First-principles data

According to rSCAN, Hf2VRu (P4/mmm) (remark: not the ground state) has a cell volume per atom of 17.5 Å³/atom.
At the r2SCAN+rVV10 level, monoclinic C₄H₆S₄ (P2₁/c, no. 14) shows a cell volume per atom of 12.5 Å³/atom. In the lab, it shows a volume of 13.47 Å³/atom (293 K, diffraction).
At the PET-OMat-S (machine-learned potential) level, tetragonal Ta₄CoFe₃ (P4/mmm, no. 123) shows a cell volume per atom of 14.4 Å³/atom.
At the r2SCAN meta-GGA level, orthorhombic NiPtZn₁₀ (Imm2, no. 44) shows a cell volume per atom of 13.5 Å³/atom.
According to PET-MAD-S 1.6 (machine-learned potential), Zr4Pt2NiPd (Pm) (+0.8% biaxial strain in the (001) plane) has a cell volume per atom of 18.6 Å³/atom.
According to r2SCAN meta-GGA, monoclinic Sc₂Zr₃Co₂ (C2/m, no. 12) (pressurized to 6 GPa) has a cell volume per atom of 18.5 Å³/atom.
According to PET-MAD-S 1.6 (machine-learned potential), TeO3 (R-3c) has a cell volume per atom of 11.6 Å³/atom. Experimentally, it has a volume of 11.27 Å³/atom (diffraction).
According to r2SCAN meta-GGA, monoclinic CoPdAu₂Sn₄ (C2/m, no. 12) ((100) biaxial strain, ε = -0.8%) has a cell volume per atom of 20.1 Å³/atom.
At the r2SCAN meta-GGA level, Ba2CN2Cl2 (C2/m) shows a cell volume per atom of 24.9 Å³/atom.
According to HSE06 hybrid DFT, D022 VAl3 (I4/mmm) has a cell volume per atom of 14.4 Å³/atom.
According to DFT (PBEsol), Y2ZrCu6 (P6/mmm) has a cell volume per atom of 16.6 Å³/atom.
At the DFT (PBEsol) level, orthorhombic V₆Cr₂Mo₃In (Immm, no. 71) (pressurized to 3 GPa) shows a cell volume per atom of 13.5 Å³/atom.